{"formula": "BaGa₄O₇", "sg": "C2/c", "case": "temperature: 300", "xc": "Boltzmann equation in the hybrid HSE06", "average lattice thermal conductivity at 300 K from the Boltzmann transport equation (HSE06) [W/(m·K)]": 5.10, "smallest principal value of the HSE06 BTE lattice thermal conductivity tensor at 300 K [W/(m·K)]": 4.22, "κ_ph anisotropy ratio (max/min, 300 K, HSE06-BTE)": 1.59, "average phonon broadening relative to mode frequency at 300 K from the BTE with the HSE06 hybrid functional [%]": 1.70, "coherence (tunnelling) conductivity normalised to total κ_L at 300 K (HSE06 + BTE) [%]": 7.51}
{"formula": "MnFe₃Si₄", "sg": "R3", "xc": "Meep, on r2SCAN", "wire-grid polarizer extinction ratio at 248 nm [dB]": 45.1, "optical transmission through the wire-grid polarizer (WGP) at 248 nm [%]": 37}
{"formula": "rhombohedral Ba₂BiSbO₆", "xc": "r2SCAN", "average volume per atom [Å³/atom]": 15.7, "experiment": "volume 15.66 Å³/atom (diffraction)"}
{"formula": "rock-salt YTe", "sg": "Fm-3m", "xc": "r2SCAN+rVV10", "density ρ [g/cm^3]": 6.20, "signed distance to the hull of all other phases (positive above) [meV atom⁻¹]": 35, "atomisation energy per atom [eV/atom]": 4.95, "DOS at the Fermi level [per eV per atom]": 0.56}
{"formula": "Fe-langasite Sr₃Fe₃SbSi₂O₁₄", "xc": "r2SCAN+U+rVV10", "shear elastic modulus [GPa]": 33, "Young's modulus [GPa]": 89}
{"formula": "Mn₅Ge₃", "sg": "P6₃/mcm", "case": "(10-12) surface", "xc": "r2SCAN", "surface energy per unit area [J/m^2]": 1.15}
{"formula": "Eu2AsCl", "sg": "R-3m", "xc": "r2SCAN", "K_0 [GPa]": 33}
{"formula": "Ti₂Pt", "sg": "Fd-3m", "xc": "r2SCAN, Reuss's bound at 300 K", "r2SCAN Reuss-averaged bulk modulus at 300 K [GPa]": 166.8}
{"formula": "ZrTaO₄", "sg": "P2₁/c", "xc": "r2SCAN", "average volume per atom [Å³/atom]": 12.3}
{"formula": "Ba₈P₅Br", "sg": "I-4", "case": "(121) surface", "xc": "r2SCAN+rVV10", "remark": "perhaps lowered by a distortion", "surface energy per unit area [J/m^2]": 0.68}
{"formula": "PbMn2Cl6", "sg": "P-31m", "case": "gap: HSE06, wavelength: 589, thickness: 500", "xc": "an independent-particle absorption spectrum (r2SCAN+U+rVV10, shifted to HSE06's gap)", "computed absorption onset relative to the band gap [eV]": 0.00, "n(589 nm)": 1.98, "Δn(589 nm)": 0.000}
{"formula": "Sc₆SbSe₄", "sg": "Cmcm", "xc": "r2SCAN+rVV10", "average volume per atom [Å³/atom]": 21.2}
{"formula": "TiNbRe₂", "sg": "Fm-3m", "xc": "r2SCAN", "K_0 [GPa]": 261}
{"formula": "Ca₂InTaO₆", "sg": "P2₁/c", "xc": "r2SCANh", "formation energy [eV/atom]": -2.99}
{"formula": "Hf₃GeC₂", "sg": "P6₃/mmc", "case": "(20-21) surface", "xc": "r2SCAN", "surface energy per unit area [J/m^2]": 2.17}
{"formula": "CuPt-ordered Ga₀.₅Al₀.₅As", "sg": "R3m", "xc": "r2SCAN", "lattice thermal conductivity along the most conductive direction at 300 K (BTE, r2SCAN) [W/(m·K)]": 46.25}
{"formula": "Mg₃NiO₄", "sg": "Pm-3m", "xc": "r2SCAN", "density ρ [g/cm^3]": 4.42, "signed distance to the hull of all other phases (positive above) [meV atom⁻¹]": -10, "atomisation energy per atom [eV/atom]": 5.18}
{"formula": "V4InAlC2", "sg": "P-6m2", "xc": "r2SCAN", "density ρ [g/cm^3]": 6.11, "signed distance to the hull of all other phases (positive above) [meV atom⁻¹]": 15, "atomisation energy per atom [eV/atom]": 5.49, "DOS at the Fermi level [per eV per atom]": 0.61}
{"formula": "Sr(NO₃)₂", "sg": "Pa-3", "xc": "r2SCAN", "formation energy [eV/atom]": -1.17, "experiment": "formation enthalpy -978.6 kJ/mol (298.15 K, National Bureau of Standards Technical Note 270 selected value)"}
{"formula": "Sc₃TeI₇", "sg": "P3m1", "xc": "HSE06", "computed direct gap E_g^dir [eV]": 2.49}
{"formula": "Zn₂NiTa₂O₈", "sg": "C2/c", "xc": "r2SCAN", "density ρ [g/cm^3]": 7.86, "signed distance to the hull of all other phases (positive above) [meV atom⁻¹]": 10, "atomisation energy per atom [eV/atom]": 5.92}
{"formula": "CuGe₂As₃", "sg": "Cc", "case": "(13-1) surface", "xc": "r2SCAN", "surface energy per unit area [J/m^2]": 0.71}
{"formula": "Y₂NiAlGe₅", "sg": "Amm2", "xc": "r2SCAN", "K_0 [GPa]": 89}
{"formula": "EuY₂O₄", "sg": "Fd-3m", "case": "temperature: 300, grain: 20", "xc": "Boltzmann equation in PET-OMat, on a structure that the potential relaxed and DFT didn't", "remark": "without scattering by spins", "isotropic average of the lattice thermal conductivity κ_l at 300 K from MLP-based BTE calculations [W/(m·K)]": 8.13, "κ_L along the highest-κ_L direction (BTE, MLIP, 300 K) [W/(m·K)]": 8.13, "min. principal κ_L (300 K, BTE, MLIP) [W/(m·K)]": 8.13, "lattice thermal conductivity anisotropy ratio κ_max/κ_min at 300 K (BTE, machine-learned potential)": 1.00, "direction-averaged LTC in the isotopically pure limit at 300 K (MLP-based phonon BTE) [W/(m·K)]": 8.15, "300 K lattice thermal conductivity (LTC) along a from the Peierls–Boltzmann equation using a machine-learned potential [W/(m·K)]": 8.13}